Computed values

Measurements on unstrained PbMgLi2 (Fm-3m) find a volume of 19.49 Å³/atom (diffraction). Within r²SCAN, PbMgLi2 (P63/mmc) ((10-10) in-plane biaxial strain of -2.4%) is found to have an atomic volume of 21.8 A^3/atom.
Within PBEsol, Na6PBi (R-3m) ((0001) in-plane biaxial strain of +2.4%) is found to have a total energy per atom referenced to zero strain of 4.170 meV atom⁻¹ and an average in-plane stress (σxx + σyy)/2 (tensile > 0) of 1.324 GPa.